* LiZrNO (Pmmn): SevenNet-l3i5+D3(BJ) (machine-learned potential) V/N 10.8 Å³ per atom
* monoclinic TaNbAs2 (Pc, no. 7): PBEsol V/N 17.1 Å³ per atom
* trigonal Al2WO6 (P-31m, no. 162), 2.5 GPa: r2SCAN V/N 9.2 Å³ per atom
* monoclinic La6As3P (Cm, no. 8), [100] axis strained uniaxially by +1%: HSE06 V/N 33.5 Å³ per atom
* BaLaZnIn3 (P3m1): HSE06 V/N 30.1 Å³ per atom
* hexagonal CdSe, 8 GPa: PET-OMat-S (machine-learned potential) V/N 26.2 Å³ per atom [measured: CdSe (P63mc) at ambient pressure: volume 28.05 Å³/atom (diffraction)]
* Pb3SnSeTe3 (P4/mmm): HSEsol V/N 31.5 Å³ per atom
* tetragonal BaWO4: PET-OMAD-S (machine-learned potential) V/N 16.5 Å³ per atom
* tetragonal LaNaOTe (P4/nmm, no. 129): PBEsol V/N 23.2 Å³ per atom
* hexagonal Zr3CoNi2Zn3 (P-62m, no. 189): PBEsol V/N 15.0 Å³ per atom
* SnSiO4 (I-4), +4.5% biaxial strain in the (001) plane: r2SCAN V/N 18.8 Å³ per atom
* rhombohedral RbIrS2 (R-3m, no. 166): vdW-DF3-opt1 V/N 20.6 Å³ per atom